- TaNbC2 in P-6m2, #187, biaxial ε∥ = +0.75%, (0001) plane: DFT (PBE) mean atomic volume 11.8 Å³/atom
- In2BP3 in P3m1, #156: MACE-MPA-0 (machine-learned potential) mean atomic volume 21.6 Å³/atom
- rhombohedral antimony, uniaxially strained by -1% along [11-20]: DFT (PBEsol) mean atomic volume 29.8 Å³/atom [experiment: unstrained Sb (R-3m): volume 29.99 Å³/atom (78 K, diffraction)]
- C15 ZrZn2: PET-OMat-S (machine-learned potential) mean atomic volume 17.0 Å³/atom [experiment: volume 16.86 Å³/atom (diffraction)]
- KCaCO3F in P-6m2, #187: r2SCAN meta-GGA mean atomic volume 14.3 Å³/atom [experiment: volume 14.34 Å³/atom (295 K, diffraction)]
- Cs3Bi (caesium bismuthide) in Fm-3m, #225, under an applied pressure of 2 GPa: rSCAN mean atomic volume 45.0 Å³/atom
- Zr2Pd5Zn5 in Cm, #8, biaxial ε∥ = -1.6%, (001) plane: DFT (PBE) mean atomic volume 16.2 Å³/atom
- Pb2ZrRuO6 in Fm-3m, #225: SevenNet-0 (machine-learned potential) mean atomic volume 13.7 Å³/atom
- K2PtSeS in Pmmm, -2.4% biaxial strain in the (001) plane: DFT (PBE) mean atomic volume 25.8 Å³/atom
- Si2C3 in R3m, at 9 GPa: r2SCAN meta-GGA mean atomic volume 9.0 Å³/atom
- Pb2ZrTiO6 in I4mm: DFT (PBE) mean atomic volume 13.9 Å³/atom
- C15 ZrFe2 in Fd-3m: DFT (PBEsol) mean atomic volume 13.9 Å³/atom [experiment: volume 14.83 Å³/atom (diffraction)]
- Mg4Zn3O7 in Cm, #8, uniaxially strained by +1.5% along [001]: SevenNet-l3i5 (machine-learned potential) mean atomic volume 10.0 Å³/atom
- CuZnO2 in P3m1, #156: DFT (PBE) mean atomic volume 12.1 Å³/atom
- Li2Hf2O5 in P4/mmm, #123: MACE-MPA-0 (machine-learned potential) mean atomic volume 13.7 Å³/atom
- lepidocrocite (HFeO2) in Cmcm, #63: DFT (PBEsol) (remark: not the ground state; doubtful: the run may have ended in a false, metastable or unconverged electronic or spin state) mean atomic volume 8.2 Å³/atom [experiment: volume 9.26 Å³/atom (diffraction)]